Simulation summary

Compound; Symmetry; System; Theory; Volume [Å³ per atom]; experiment
Na4NiTaO6; C2; -; r2SCAN+U; 11.2; -
Sr2GeTcO6; P63/mmc; -; r²SCAN; 11.9; -
CaAlSiH; P3m1; -; r2SCANh; 17.4; -
Na2CdPb; Fm-3m; -; r²SCAN; 26.0; Na2CdPb (F-43m): volume = 25.22 Å³/atom (diffraction)
fcc cobalt metal; -; no spin; r²SCAN; 9.9; Co (Fm-3m): volume = 11.17 Å³/atom (diffraction)
CaFeVO5; P-1; -; r2SCAN+U; 12.2; -
ScNi3Zn2; P6/mmm; -; GGA-PBE; 14.2; -
AgTe3; Im-3m; -; rev-vdW-DF2; 28.4; AgTe3 (R3m): volume = 28.44 Å³/atom (diffraction)
Sr3CuAu2As3; Cmcm; -; r2SCAN+rVV10; 23.6; -
Cs3GdI2Cl4; C2/c; -; GGA-PBE; 49.5; -
Li2Au2In; P41212; -; r²SCAN; 16.5; -
PdGa5; I4/mcm; -; r²SCAN; 17.1; volume = 17.33 Å³/atom (diffraction)
Lu6MoSb2; P-62m; -; GGA-PBE; 26.3; volume = 25.83 Å³/atom (diffraction)
Sr4Cu2Fe2O9; P4/mmm; -; r2SCAN+rVV10; 13.0; -
ordered Cd0.5Zn0.5Se; I-42d; -; r2SCAN+rVV10; 25.2; -
C14 Laves phase CaCd2; -; -; r²SCAN; 24.9; -
Li2Fe2WO8; P1; -; r2SCAN+U; 9.8; -
Ac2CoMnO6; C2/m; -; r2SCAN+U; 12.3; -
Cs5(O2)F5; C2/m; -; HSE06+D3; 26.7; -
erbium(III) chloride; C2/m; -; optB86b-vdW; 29.1; -
Nd(OH)2Cl; P21/m; -; r²SCAN; 12.7; volume = 12.51 Å³/atom (141 K, diffraction)
Pb5S4I2; R-3m; -; rev-vdW-DF2; 30.3; -
MnHg8O; C2/m; -; GGA-PBEsol; 21.2; -
LiAgIn2Te4; Pc; -; r²SCAN; 33.8; -
NiFeO2; C2/m; -; r2SCAN+U+rVV10; 9.6; -
Tl2CuBeCl6; P2_1/m; -; r2SCAN+rVV10; 24.9; -
Ba4CuRuO8; C2/m; -; r²SCAN; 15.4; -
Cs2TlFeF6; Fm-3m; -; r2SCAN+U; 19.6; -
Y3Ge3Si2; P-62m; -; r²SCAN; 20.9; -
Li2Co3F12; P1; -; r2SCAN+U; 10.8; -
PtCOI2; P-1; -; r2SCAN+rVV10; 28.8; -
Cu4TiS4; P-43m; -; r2SCAN+rVV10; 16.9; -